DFT results

- TiAs2O7 (P21/c): DFT (r2SCAN) volume 14.0 Å3/atom [experimental value: volume = 13.49 Å³/atom (298 K, diffraction)]
- AlGaGe5O13 (P-1): r²SCAN+rVV10 bulk modulus B_0 243 GPa
- tetragonal SrC2 (I4/mmm): r²SCAN, averaged at 300 K, over all directions mean hole effective mass m_h* 3.08 m0
- AuAgTa (P4/nmm): DFT (r2SCAN) ΔH_f 0.01 eV/atom
- GaMg2PN4 (Pmn21): r²SCAN+rVV10 ΔH_f -1.02 eV/atom
- CsRbPdGe2 (P-1): DFT-PBEsol bulk modulus B_0 17 GPa
- NaCl-type MnN, (210) slab: DFT (r2SCAN) E_vac − E_F 3.91 eV
- AlMgGdSiN4 (I-4): hybrid DFT (HSE06) ΔH_f -1.29 eV/atom